DFT results

Calculations on SrYRh₂ (No. 123) with DFT-r2SCAN yield an unscreened intraband plasma energy of 5.43 eV, a lowest of the three principal unscreened plasma energies of 5.08 eV, a first (lowest) plasmon energy of 10.79 eV, a LSPR quality factor −ε′/ε″ (λ = 633 nm) of 0.33, a solar-weighted absorptance of an optically thick sample of 40 % and a luminous transmittance of a 10 nm thick film of 42 %. With DFT-r2SCAN, we obtain for BaIr2Zn3 (Cmcm) an unscreened intraband plasma energy of 2.80 eV, a lowest of the three principal unscreened plasma energies of 1.77 eV, a first (lowest) plasmon energy of 11.19 eV, a LSPR quality factor −ε′/ε″ (λ = 633 nm) of 0.25, a solar-weighted absorptance of an optically thick sample of 42 % and a luminous transmittance of a 10 nm thick film of 34 %. With DFT-r2SCAN, we obtain for Y₂Hf₂N₃ (No. 12) an unscreened intraband plasma energy of 2.70 eV, a lowest of the three principal unscreened plasma energies of 2.15 eV, a first (lowest) plasmon energy of 13.43 eV, a LSPR quality factor −ε′/ε″ (λ = 633 nm) of 0.18, a solar-weighted absorptance of an optically thick sample of 51 % and a luminous transmittance of a 10 nm thick film of 44 %. Calculations on Ti₆NbIr₅ (No. 71) with DFT-r2SCAN yield an unscreened intraband plasma energy of 4.04 eV, a lowest of the three principal unscreened plasma energies of 3.20 eV, a first (lowest) plasmon energy of 12.56 eV, a solar-weighted absorptance of an optically thick sample of 39 %, a luminous transmittance of a 10 nm thick film of 14 % and a spectral width of the hyperbolic regime of 0.00 eV. Calculations on Y2Rh4GaGe3 (P-4m2) with DFT-r2SCAN yield an unscreened intraband plasma energy of 4.11 eV, a lowest of the three principal unscreened plasma energies of 2.91 eV, a first (lowest) plasmon energy of 17.51 eV, a LSPR quality factor −ε′/ε″ (λ = 633 nm) of 0.09, a solar-weighted absorptance of an optically thick sample of 41 % and a luminous transmittance of a 10 nm thick film of 30 %. With DFT-r2SCAN, we obtain for LaPt₄Al (No. 65) an unscreened intraband plasma energy of 4.41 eV, a lowest of the three principal unscreened plasma energies of 4.30 eV, a LSPR quality factor −ε′/ε″ (λ = 633 nm) of 0.20, a solar-weighted absorptance of an optically thick sample of 38 %, a luminous transmittance of a 10 nm thick film of 23 % and a spectral width of the hyperbolic regime of 0.00 eV. Calculations on Ba2Mg4AgSn3 (P-4m2) with DFT-r2SCAN yield an unscreened intraband plasma energy of 2.88 eV, a lowest of the three principal unscreened plasma energies of 1.79 eV, a first (lowest) plasmon energy of 10.75 eV, a solar-weighted absorptance of an optically thick sample of 51 %, a luminous transmittance of a 10 nm thick film of 29 % and a spectral width of the hyperbolic regime of 0.14 eV. Calculations on Co₂FeAl (No. 123) with DFT-r2SCAN yield an unscreened intraband plasma energy of 5.31 eV, a lowest of the three principal unscreened plasma energies of 5.23 eV, a first (lowest) plasmon energy of 17.56 eV, a solar-weighted absorptance of an optically thick sample of 43 %, a luminous transmittance of a 10 nm thick film of 16 % and a spectral width of the hyperbolic regime of 0.00 eV. With DFT-r2SCAN, we obtain for YCu₂ (No. 74) an unscreened intraband plasma energy of 4.32 eV, a lowest of the three principal unscreened plasma energies of 3.78 eV, a first (lowest) plasmon energy of 12.81 eV, a LSPR quality factor −ε′/ε″ (λ = 633 nm) of 1.2, a solar-weighted absorptance of an optically thick sample of 32 % and a luminous transmittance of a 10 nm thick film of 40 %. With DFT-r2SCAN, we obtain for Pd₈Au₂P (No. 71) an unscreened intraband plasma energy of 3.99 eV, a lowest of the three principal unscreened plasma energies of 3.31 eV, a first (lowest) plasmon energy of 22.70 eV, a LSPR quality factor −ε′/ε″ (λ = 633 nm) of 0.48, a solar-weighted absorptance of an optically thick sample of 36 % and a luminous transmittance of a 10 nm thick film of 26 %. With DFT-r2SCAN, we obtain for Au₅ZnGa (No. 63) an unscreened intraband plasma energy of 6.64 eV, a lowest of the three principal unscreened plasma energies of 6.25 eV, a LSPR quality factor −ε′/ε″ (λ = 633 nm) of 0.86, a solar-weighted absorptance of an optically thick sample of 27 %, a luminous transmittance of a 10 nm thick film of 26 % and a spectral width of the hyperbolic regime of 0.00 eV. With DFT-r2SCAN, we obtain for MgRhIrGe (F-43m) an unscreened intraband plasma energy of 3.97 eV, a first (lowest) plasmon energy of 19.79 eV, a solar-weighted absorptance of an optically thick sample of 47 %, a luminous transmittance of a 10 nm thick film of 25 % and a mean ε2 over 800–2500 nm (interband only, no Drude term) of 27. Calculations on Hf₆C₅O (No. 12) with DFT-r2SCAN yield an unscreened intraband plasma energy of 5.15 eV, a first (lowest) plasmon energy of 21.36 eV, a solar-weighted absorptance of an optically thick sample of 52 %, a luminous transmittance of a 10 nm thick film of 51 %, a spectral width of the hyperbolic regime of 0.00 eV and a mean ε2 over 800–2500 nm (interband only, no Drude term) of 9.1. Calculations on ordered YIr₂Sn₀.₅Ge₁.₅ (No. 115) with DFT-r2SCAN yield an unscreened intraband plasma energy of 3.89 eV, a lowest of the three principal unscreened plasma energies of 2.62 eV, a first (lowest) plasmon energy of 18.63 eV, a solar-weighted absorptance of an optically thick sample of 45 %, a luminous transmittance of a 10 nm thick film of 28 % and a spectral width of the hyperbolic regime of 0.07 eV. Calculations on Zr₆AuBi (No. 200) with DFT-r2SCAN yield an unscreened intraband plasma energy of 3.15 eV, a first (lowest) plasmon energy of 16.08 eV, a LSPR quality factor −ε′/ε″ (λ = 633 nm) of 0.76, a solar-weighted absorptance of an optically thick sample of 34 %, a luminous transmittance of a 10 nm thick film of 25 % and a mean ε2 over 800–2500 nm (interband only, no Drude term) of 59. With DFT-r2SCAN, we obtain for Pt₂Cu (No. 62) an unscreened intraband plasma energy of 5.29 eV, a lowest of the three principal unscreened plasma energies of 3.78 eV, a LSPR quality factor −ε′/ε″ (λ = 633 nm) of 0.85, a solar-weighted absorptance of an optically thick sample of 25 %, a luminous transmittance of a 10 nm thick film of 22 % and a spectral width of the hyperbolic regime of 0.00 eV. With DFT-r2SCAN, we obtain for NbSn (No. 198) an unscreened intraband plasma energy of 3.47 eV, a first (lowest) plasmon energy of 17.43 eV, a solar-weighted absorptance of an optically thick sample of 48 %, a luminous transmittance of a 10 nm thick film of 27 % and a mean ε2 over 800–2500 nm (interband only, no Drude term) of 29. With DFT-r2SCAN, we obtain for Sc₂Zr₅Al (No. 38) an unscreened intraband plasma energy of 2.00 eV, a first (lowest) plasmon energy of 15.20 eV, a LSPR quality factor −ε′/ε″ (λ = 633 nm) of 0.18, a solar-weighted absorptance of an optically thick sample of 38 %, a luminous transmittance of a 10 nm thick film of 21 % and a spectral width of the hyperbolic regime of 0.00 eV. With DFT-r2SCAN, we obtain for LaFeBN (No. 129) an unscreened intraband plasma energy of 2.70 eV, a lowest of the three principal unscreened plasma energies of 1.55 eV, a first (lowest) plasmon energy of 13.61 eV, a solar-weighted absorptance of an optically thick sample of 52 %, a luminous transmittance of a 10 nm thick film of 32 % and a spectral width of the hyperbolic regime of 0.00 eV. With DFT-r2SCAN, we obtain for HfPdPtAu (I-4m2) an unscreened intraband plasma energy of 4.76 eV, a lowest of the three principal unscreened plasma energies of 4.36 eV, a first (lowest) plasmon energy of 12.17 eV, a threshold photon energy ħω_ib for interband absorption of 0.82 eV, a solar-weighted absorptance of an optically thick sample of 50 % and a luminous transmittance of a 10 nm thick film of 20 %. Calculations on MoCr₃ (No. 225) with DFT-r2SCAN yield an unscreened intraband plasma energy of 3.38 eV, a first (lowest) plasmon energy of 10.39 eV, a solar-weighted absorptance of an optically thick sample of 44 %, a luminous transmittance of a 10 nm thick film of 9 % and a mean ε2 over 800–2500 nm (interband only, no Drude term) of 17. With DFT-r2SCAN, we obtain for Sc₃ZrP₃ (No. 198) an unscreened intraband plasma energy of 1.72 eV, a first (lowest) plasmon energy of 17.89 eV, a LSPR quality factor −ε′/ε″ (λ = 633 nm) of 0.09, a solar-weighted absorptance of an optically thick sample of 49 %, a luminous transmittance of a 10 nm thick film of 41 % and a mean ε2 over 800–2500 nm (interband only, no Drude term) of 34. With DFT-r2SCAN, we obtain for Zr₃PdAu₂Al₃ (No. 189) an unscreened intraband plasma energy of 2.58 eV, a lowest of the three principal unscreened plasma energies of 2.13 eV, a first (lowest) plasmon energy of 15.30 eV, a solar-weighted absorptance of an optically thick sample of 45 %, a luminous transmittance of a 10 nm thick film of 22 % and a spectral width of the hyperbolic regime of 0.00 eV. Calculations on W2Ru3Ga (P4/mmm) with DFT-r2SCAN yield an unscreened intraband plasma energy of 6.46 eV, a lowest of the three principal unscreened plasma energies of 4.58 eV, a solar-weighted absorptance of an optically thick sample of 38 %, a luminous transmittance of a 10 nm thick film of 13 %, a spectral width of the hyperbolic regime of 0.00 eV and a mean ε2 over 800–2500 nm (interband only, no Drude term) of 25. With DFT-r2SCAN, we obtain for TiRh₆Al₅ (No. 65) an unscreened intraband plasma energy of 3.53 eV, a lowest of the three principal unscreened plasma energies of 3.31 eV, a first (lowest) plasmon energy of 19.66 eV, a solar-weighted absorptance of an optically thick sample of 51 %, a luminous transmittance of a 10 nm thick film of 30 % and a spectral width of the hyperbolic regime of 0.00 eV. Calculations on Ga₅Sn (No. 71) with DFT-r2SCAN yield an unscreened intraband plasma energy of 9.87 eV, a lowest of the three principal unscreened plasma energies of 8.95 eV, a first (lowest) plasmon energy of 13.70 eV, a LSPR quality factor −ε′/ε″ (λ = 633 nm) of 1.9, a solar-weighted absorptance of an optically thick sample of 10 % and a luminous transmittance of a 10 nm thick film of 10 %. With DFT-r2SCAN, we obtain for CaZnSi (No. 194) an unscreened intraband plasma energy of 1.56 eV, a lowest of the three principal unscreened plasma energies of 1.21 eV, a first (lowest) plasmon energy of 13.71 eV, a solar-weighted absorptance of an optically thick sample of 50 %, a luminous transmittance of a 10 nm thick film of 18 % and a spectral width of the hyperbolic regime of 0.00 eV. Calculations on YScPd₂ (No. 123) with DFT-r2SCAN yield an unscreened intraband plasma energy of 6.34 eV, a first (lowest) plasmon energy of 11.11 eV, a LSPR quality factor −ε′/ε″ (λ = 633 nm) of 0.79, a solar-weighted absorptance of an optically thick sample of 39 %, a luminous transmittance of a 10 nm thick film of 52 % and a spectral width of the hyperbolic regime of 0.00 eV. With DFT-r2SCAN, we obtain for Ti2Ta2Mo3 (C2/m) an unscreened intraband plasma energy of 4.36 eV, a lowest of the three principal unscreened plasma energies of 3.92 eV, a first (lowest) plasmon energy of 10.55 eV, a LSPR quality factor −ε′/ε″ (λ = 633 nm) of 0.11, a solar-weighted absorptance of an optically thick sample of 36 % and a luminous transmittance of a 10 nm thick film of 19 %. With DFT-r2SCAN, we obtain for TiNbN₂ (No. 123) an unscreened intraband plasma energy of 9.16 eV, a first (lowest) plasmon energy of 3.32 eV, an above-plasmon transparency window width of 0.00 eV, a LSPR quality factor −ε′/ε″ (λ = 633 nm) of 4.9, a solar-weighted absorptance of an optically thick sample of 14 % and a luminous transmittance of a 10 nm thick film of 51 %. In experiments on Ti0.5Nb0.5N (alloy, Fm-3m), the plasma energy is 8.67 eV (film, ellipsometry). With DFT-r2SCAN, we obtain for Ba₄Pd₃Au (No. 25) an unscreened intraband plasma energy of 2.79 eV, a lowest of the three principal unscreened plasma energies of 2.55 eV, a first (lowest) plasmon energy of 8.02 eV, a solar-weighted absorptance of an optically thick sample of 55 %, a luminous transmittance of a 10 nm thick film of 38 % and a spectral width of the hyperbolic regime of 0.00 eV. Calculations on TiNb2Mo6 (P-1) with DFT-r2SCAN yield an unscreened intraband plasma energy of 6.54 eV, a lowest of the three principal unscreened plasma energies of 5.55 eV, a first (lowest) plasmon energy of 10.99 eV, a LSPR quality factor −ε′/ε″ (λ = 633 nm) of 0.18, a solar-weighted absorptance of an optically thick sample of 32 % and a luminous transmittance of a 10 nm thick film of 15 %.